Calculated properties

compound; symmetry; case; theory; remark; result; lab value
HgZn4Se2STe2; R3m; -; PET-OMAD-S (machine-learned potential); doubtful: the cell and its end members may not have kept one structure; energy of mixing ΔE_mix (reference states: HgZn4Se3Te2 and HgZn4S3Te2, both in space group R3m) 3.443 meV atom⁻¹; -
GaAlAsSb; Pmm2; -; PBEsol; -; "lattice constant a 4.177 Å; cell parameter along the b axis 4.178 Å; c 5.912 Å; ρ 4.722 g cm⁻³; mean NN distance 2.526 Å; Ga–neighbour distance averaged over the 4 closest atoms 2.558 Å"; -
K2MgH2F2(001); I4/mmm; 19.9 Å thick film; PBE+D3(BJ); -; valence band maximum below the vacuum level 4.08 eV; -
zinc-blende CdS; F-43m; Mg substituting for Cd, 1 in 16; PBEsol; doubtful; substitution energy -1.58 eV; -
ordered PbS0.75Se0.25; R-3m; neutral Se on the S site (site 1 of 2), simulation box of 32 atoms; PBEsol; -; "avg. 1NN radial relaxation around the defect (+ outward, − inward) 0.052 Å; largest host-atom relaxation distance 0.064 Å"; -
WMoCSi; Pmm2; +0.5% biaxial strain in the (100) plane, indexed on the ordered cell; LDA; -; near-Fermi-level density of states (DOS, window half-width ≈ 0.4 eV) 0.495 states/eV per atom; -
ordered Si0.5Ge0.5; R3m; neutral Ge monovacancy (site 1 of 4), Ge-rich environment, 32 atoms per supercell; PET-OMat-S (machine-learned potential); -; energy of formation 3.23 eV; -
GeS; R3m; 2D sheet, 2-layer stack; GLLB-SC; -; computed band gap Eg 2.33 eV; GeS (Pnma): band gap 1.6 eV (nanostructure, 60 layers, absorption edge)
GeSi3C3Sn; P3m1; neutral Si-on-Sn antisite, 32-atom cell; r²SCAN; -; near-Fermi-level density of states (DOS, window half-width ≈ 0.4 eV) 0.122 states/eV per atom; -
CsAg2Cl2I; P21/m; -; PBEsol; -; total (electronic + ionic) dielectric constant 7.5; -
ZrSiC2; R3m; -; PBEsol; doubtful; "average high-frequency dielectric constant 14.76; polarization-averaged long-wavelength refractive index 3.841"; -
W2SSe3; P3m1; -; optB88-vdW; -; "computed maximum gap around the Fermi energy 0.817 eV; computed gap between the highest occupied and lowest unoccupied levels 0.817 eV"; -
In2Ga2Te3Se; -; sheet; LDA; doubtful; valence band maximum below the vacuum level 5.58 eV; -
ScAlO3; R3c; (11-20) surface, 7.6 Å film; PBEsol; -; EA 2.90 eV; -
Hf2CSn MAX phase; P63/mmc; neutral Hf-on-Sn antisite, 32-atom cell, from the pure elements; MACE-MPA-0 (machine-learned potential); -; energy of formation 1.44 eV; -
Sb2Te3; Pnma; -; PBE+D3(BJ); -; wavenumber of the lowest-lying optical phonon at the Brillouin zone centre (negative if imaginary) 12.07 cm⁻¹; -
Ge3Si; P3m1; (11-20) surface, 8.0 Å film, hydrogen-capped; revPBE; -; valence band maximum below the vacuum level 4.65 eV; -
sodium cadmium tin sulfide (Na2CdSnS4); I-42m; (001) surface plane, 16.4 Å thick film; PBE; -; valence band maximum below the vacuum level 6.07 eV; -
wurtzite AlN; P63mc; C substituting for N, 1 in 18; PBEsol; doubtful: it includes the strain energy of another functional's geometry; substitution energy 5.11 eV; -
ordered Sn0.5Ge0.5; P-3m1; -; PET-MAD-S 1.6 (machine-learned potential); -; E_f 0.13 eV/atom; -
tin telluride (Sn3Te2); P21/m; (010) surface plane, 4.0 Å thick film; PBE; -; EA 4.34 eV; -
BiSb5Te9; Cm; 2D sheet, 2-layer stack; PBE+D3(BJ); -; EA 4.31 eV; -
TlBiTe2; R-3m; (10-10) surface, 5.3 Å film; RPBE; -; EA 4.42 eV; -
strontium cadmium fluoride (Sr3CdF8); Pm-3m; Ca-for-Cd substitution, 1 out of 4; HSE06@PBE; -; "computed maximum gap around the Fermi energy 7.097 eV; computed gap between the highest occupied and lowest unoccupied levels 7.097 eV"; -